1. delafossite CuCoO2 (space group R-3m): PBEsol heat of formation -0.96 eV atom⁻¹
2. MoWAg2CuAl3 (space group P4mm), 1 + 1 superlattice: PET-MAD-S 1.6 (machine-learned potential) heat of formation 0.18 eV atom⁻¹
3. Nb2B3 (space group Cmcm): PBEsol heat of formation -0.84 eV atom⁻¹
4. L12 Ag3In: PBEsol heat of formation -0.05 eV atom⁻¹
5. L21 Co2MnGa: LDA (remark: doubtful: it includes the strain energy of another functional's geometry) heat of formation -0.18 eV atom⁻¹; vs observed: formation enthalpy = -120 kJ/mol (powder, 298 K, high-temperature direct synthesis calorimetry)
6. tetragonal HfAuGeSi (space group P4/nmm): PET-MAD-S 1.6 (machine-learned potential) heat of formation -0.33 eV atom⁻¹
7. tetragonal SrPt3C (space group P4mm): PBEsol heat of formation -0.21 eV atom⁻¹
8. orthorhombic SnPbSb2O4Cl2 (space group Amm2): MACE-MPA-0 (machine-learned potential) heat of formation -1.43 eV atom⁻¹
9. trigonal Zr3Ti3CN2 (space group P-31m), 2 + 2 superlattice: MACE-MPA-0 (machine-learned potential) heat of formation -1.05 eV atom⁻¹
10. trigonal YBiO3 (space group P3m1), 1 + 1 superlattice: HSE06 heat of formation -2.38 eV atom⁻¹
11. orthorhombic Cu2TlInSe4 (space group P2221), 2 + 2 superlattice: LDA (remark: doubtful: it includes the strain energy of another functional's geometry) heat of formation -0.29 eV atom⁻¹
12. tetragonal La4MgAgPb2 (space group P4/nmm), 2 + 2 superlattice: HSE06 heat of formation -0.52 eV atom⁻¹
13. tetragonal Ta2Co (space group I4/mcm): HSE06 (remark: doubtful: it includes the strain energy of another functional's geometry) heat of formation -0.05 eV atom⁻¹
14. trigonal VCrN (space group P31m), 1 + 1 superlattice: r²SCAN+rVV10 heat of formation -0.72 eV atom⁻¹
15. TaRh2Ni (space group Amm2): PET-OMat-S (machine-learned potential) heat of formation -0.52 eV atom⁻¹
16. hexagonal Cr2CN (space group P-6m2), 1 + 1 superlattice: PBEsol heat of formation -0.44 eV atom⁻¹